[BLYP] Pd₅NiGeSi₂ in Amm2, No. 38: average DOS within approximately ±0.2 eV of the Fermi level = 0.246 states/eV per atom
[r²SCAN] CsCl-type AgZn: average DOS within approximately ±0.2 eV of the Fermi level = 0.230 states/eV per atom, average Fermi velocity = 14.76 10⁵ m/s
[LAK] Ni₃Ag in Fm3̄m, No. 225: average DOS within approximately ±0.2 eV of the Fermi level = 0.955 states/eV per atom, average Fermi velocity = 2.806 10⁵ m/s, spin polarization near EF = -72.25 %, maximum atom-resolved spin moment = 0.842 μB
[GGA-PBE] HfNbSiGe in Pmm2, No. 25, in the HfVSiGe lattice: average DOS within approximately ±0.2 eV of the Fermi level = 0.480 states/eV per atom
[MS2] CaCuO2 in P4/mmm: average DOS within approximately ±0.2 eV of the Fermi level = 0.172 states/eV per atom, average Fermi velocity = 6.906 10⁵ m/s
[GGA-PBE] TaSiC₂ in R3m, No. 160: average DOS within approximately ±0.2 eV of the Fermi level = 0.391 states/eV per atom, average Fermi velocity = 3.636 10⁵ m/s
[GGA-PBE] V₃Te₂Se in P6̄m2, No. 187: average DOS within approximately ±0.2 eV of the Fermi level = 0.911 states/eV per atom, spin polarization near EF = 39.62 %, maximum atom-resolved spin moment = 2.227 μB
[rSCAN] Hf2Ti3N5 in I4/mmm: average DOS within approximately ±0.2 eV of the Fermi level = 0.373 states/eV per atom
[GGA-PBEsol] LaRu₃As₂ in P6/mmm, No. 191, (0001) biaxial strain, ε = -1.6%: average DOS within approximately ±0.2 eV of the Fermi level = 0.649 states/eV per atom, mean in-plane stress (negative in compression) = -4.807 GPa
[GGA-PBE] TaCr₃Si₄ in R3, No. 146: average DOS within approximately ±0.2 eV of the Fermi level = 0.865 states/eV per atom
[GGA-PBE] Mg₅In in P6̄2m, No. 189, (0001) in-plane biaxial strain of +2.4%, no out-of-plane cell relaxation (remark: doubtful): average DOS within approximately ±0.2 eV of the Fermi level = 0.433 states/eV per atom, E_strain = 6.597 meV atom⁻¹
[r²SCAN] Ir₆PbGe in P6̄m2, No. 187 (remark: doubtful): average DOS within approximately ±0.2 eV of the Fermi level = 0.569 states/eV per atom
[WC] NiPt in R3̄m, No. 166: average DOS within approximately ±0.2 eV of the Fermi level = 1.488 states/eV per atom, average Fermi velocity = 3.329 10⁵ m/s, spin polarization near EF = -60.76 %, maximum atom-resolved spin moment = 0.756 μB [measured: Ni0.5Pt0.5 (alloy, Fm-3m): ordered moment = 0.28 μB (for Ni, magnetic diffuse neutron scattering)]
[DFT-LDA] MoFeGa₂Ge₂ in P4̄m2, No. 115, +1.6% strain along the [100] axis, no transverse cell relaxation: average DOS within approximately ±0.2 eV of the Fermi level = 0.799 states/eV per atom, spin polarization near EF = -16.39 %, maximum atom-resolved spin moment = 1.483 μB, E_strain = 1.820 meV atom⁻¹, uniaxial normal stress (compression negative) = 2.491 GPa
[WC] HfTi₂NbN₄ in Pmm2, No. 25: average DOS within approximately ±0.2 eV of the Fermi level = 0.399 states/eV per atom
[GGA-PBE] L12 Pt3Sn in Pm-3m: average DOS within approximately ±0.2 eV of the Fermi level = 0.298 states/eV per atom, average Fermi velocity = 2.996 10⁵ m/s
[SCAN] silicon carbide in P6₃/mmc, No. 194: average DOS within approximately ±0.2 eV of the Fermi level = 0.094 states/eV per atom
[r²SCAN] Ta₂NbWMo₂ in Cmm2, No. 35, (100) biaxial strain, ε = +0.5%: average DOS within approximately ±0.2 eV of the Fermi level = 0.687 states/eV per atom, E_strain = 1.102 meV atom⁻¹, mean in-plane stress (negative in compression) = 2.011 GPa
[LDA (VWN)] theta-tantalum nitride: average DOS within approximately ±0.2 eV of the Fermi level = 0.038 states/eV per atom
[PBE+D3(BJ)] NaAg₄Bi₂ in R3̄m, No. 166: average DOS within approximately ±0.2 eV of the Fermi level = 0.284 states/eV per atom
[WC] HfVMn in Imma, +1% uniaxial strain along [001]: average DOS within approximately ±0.2 eV of the Fermi level = 0.658 states/eV per atom, E_strain = 0.686 meV atom⁻¹, uniaxial normal stress (compression negative) = 1.585 GPa
[GGA-PBE] MoRu₅ in Cm, No. 8: average DOS within approximately ±0.2 eV of the Fermi level = 0.829 states/eV per atom
[r²SCAN] Mg₄CuSe₅ in I4/mmm, No. 139: average DOS within approximately ±0.2 eV of the Fermi level = 0.310 states/eV per atom
[PBE+D3(BJ)] khatyrkite (Al₂Cu): average DOS within approximately ±0.2 eV of the Fermi level = 0.346 states/eV per atom